DFT results

At the SevenNet-l3i5 (machine-learned potential) level, AsNiO6V in Cc, monoclinic shows a V/N of 13.5 Å³/atom.
According to rigid-ion Morse (force field), tetragonal O3SnSr in I4/mcm, tetragonal has a V/N of 13.4 Å³/atom. In experiments on O3SnSr (Pnma), the volume is 13.13 Å³/atom (diffraction).
At the r²SCAN level, GaBi in P63/mmc (remark: doubtful: it includes the strain energy of another functional's geometry) shows an enthalpy of formation of 0.18 eV per atom.
According to GGA-PBE, Ge2LuMn6Sn4 in P6/mmm, hexagonal has an enthalpy of formation of -0.20 eV per atom.
At the GGA-PBEsol level, Co3Fe in Pm-3m, cubic shows a lowest optical phonon frequency at Γ (imaginary shown as negative) of 202.5 cm-1.
According to B3LYP, AlNbO6Sr2 in P4/mmm, tetragonal (-1% biaxial strain in the (100) plane) has a computed lowest direct bandgap of 2.669 eV.
According to GGA-PBEsol, L12 Co3Ta in Pm-3m, cubic has an elastic stiffness constant C44 of 189.2 GPa, a ν_H of 0.269, a speed of sound (longitudinal, polycrystalline) of 6.061 km/s, a transverse wave speed c_T in a polycrystalline solid of 3.409 km/s and a θ_D^el of 499.6 K.
At the MEAM (force field) level, CoMn in R-3m, rhombohedral (+2% uniaxial strain along [11-20], other dimensions held) shows an energy relative to the unstrained structure of 3.656 meV/atom and a tension-positive uniaxial stress of 4.947 GPa.
At the vdW-DF2 level, Cl2F2K2Zn in I4/mmm, tetragonal shows an electron band mass of 0.48 mₑ.
At the EAM (force field) level, TiW in P21/m, monoclinic (+1.5% biaxial strain in the (001) plane) shows an energy relative to the unstrained structure of 7.772 meV/atom and an average in-plane stress (tensile positive) of 4.804 GPa.
According to GGA-PBEsol, AlCu2O4Sc in P-6m2, hexagonal (+3% biaxial strain in the (11-20) plane) has a unit-cell edge length a of 3.081 Å, a unit-cell edge length c of 23.41 Å, a density ρ of 4.662 g/cm^3, an average distance from each atom to its closest neighbor of 1.918 Å, a smallest first-neighbour distance of scandium of 2.080 Å and a longest center-to-vertex distance in the Sc coordination polyhedron of 2.105 Å.
According to GGA-PBEsol, Fe6Ge3LiSn in R3m, rhombohedral (-0.8% biaxial strain in the (0001) plane) (remark: doubtful) has a magnetization M of 0.85 μ_B/atom.
According to GGA-PBEsol, layered perovskite MoO4Sr2 in I4/mmm, tetragonal has a V/N of 13.7 Å³/atom.
According to GGA-PBEsol, InNi2O6Sb in R3, rhombohedral has a unit-cell edge length a of 5.203 Å, a unit-cell edge length c of 13.97 Å, a density ρ of 6.842 g/cm^3 and an average distance from each atom to its closest neighbor of 2.017 Å. Experiment gives it a = 5.216, c = 14.014 Å (ordered corundum derivative (Ni3TeO6 type), powder, hexagonal setting, quoted from earlier experiment).
According to GGA-PBEsol, cubic perovskite BaO3Zr has a V/N of 14.6 Å³/atom. When BaO3Zr (Pm-3m) is measured, the volume is 14.73 Å³/atom (diffraction).
According to r²SCAN+D3(BJ), CN2Zr3 in C2/m, monoclinic has a mean density of states in a window of roughly ±0.4 eV centred on E_F of 0.279 states/eV per atom.
At the GGA-PBEsol level, Ga2Al2GeO8 in C2/m (+2% uniaxial strain along [001]) shows a V/N of 10.3 Å³/atom.
According to GFN1-xTB (tight binding), S2SeTi3 in Cm, monoclinic (-1.6% uniaxial strain along [100]) has a mean density of states in a window of roughly ±0.2 eV centred on E_F of 1.971 states/eV per atom.
At the r²SCAN level, Ge3IrPd3Pt2 in Pm, monoclinic (-1.5% biaxial strain in the (010) plane) shows a V/N of 15.2 Å³/atom.
At the GGA-PBE level, rhombohedral Al4C3 (remark: without LO-TO splitting) shows a top zone-centre optical mode of 845 cm-1. In experiments on it, the highest zone-centre phonon is 864.4 cm⁻¹ (powder, Raman).
At the PET-MAD-S 1.6 (machine-learned potential) level, C7Si6Sn in R3m, rhombohedral (-1.5% uniaxial strain along [11-20]) shows a V/N of 11.0 Å³/atom.
At the DFT-LDA level, wurtzite AsIn in P63mc, hexagonal (+1.5% shear strain between [1-100] and [11-20]) shows an average distance from each atom to its closest neighbor of 2.608 Å, a smallest first-neighbour distance of arsenic of 2.608 Å and a longest center-to-vertex distance in the As coordination polyhedron of 2.619 Å.
According to r²SCAN, Ge2Si in I-4m2 (+1% biaxial strain in the (001) plane) has a lowest optical phonon frequency at Γ (imaginary shown as negative) of 90.18 cm-1.
At the r²SCAN level, wurtzite SZn in P63mc, hexagonal shows a melting point of 1831 K. Experimentally, SZn (wurtzite, P63mc) has a melting point of 1718 °C (congruent).
At the GGA-PBE level, Al3As5In2 in C2, monoclinic (+1% biaxial strain in the (001) plane) shows a unit-cell edge length a of 13.30 Å, a lattice parameter b of 5.964 Å, a unit-cell edge length c of 9.352 Å, a density ρ of 4.380 g/cm^3, an average distance from each atom to its closest neighbor of 2.525 Å and a smallest first-neighbour distance of aluminum of 2.484 Å.
According to GGA-PBE, AlRu2Ta in P4/mmm, tetragonal has a B_0 of 229 GPa.
According to GGA-PBE, Ge3Si2Sn in Cc, monoclinic (+0.75% biaxial strain in the (001) plane) (remark: doubtful: the gap is so narrow that the bands may be inverted) has an electron band mass of 0.12 mₑ.
At the PBE+D3 level, Al2NP in R3m, rhombohedral (-0.5% uniaxial strain along [11-20]) shows an energy relative to the unstrained structure of 0.158 meV/atom and a tension-positive uniaxial stress of -0.721 GPa.
According to GGA-PBEsol, AlLa2O6Sc in Fm-3m, cubic has an electron band mass of 0.57 mₑ.
At the GFN1-xTB (tight binding) level, S2WZr in Pmm2, orthorhombic (-3% uniaxial strain along [010]) (remark: doubtful: it relaxed to a cell whose proportions differ from the given one's by over 8%) shows a V/N of 18.5 Å³/atom.
At the r²SCAN level, FeO8RbW2 in P-3m1, trigonal shows a maximum local spin moment of 4.200 μ_B.
According to MACE-MPA-0 (machine-learned potential), CrPtSe2 in P-3m1, trigonal has a V/N of 19.1 Å³/atom.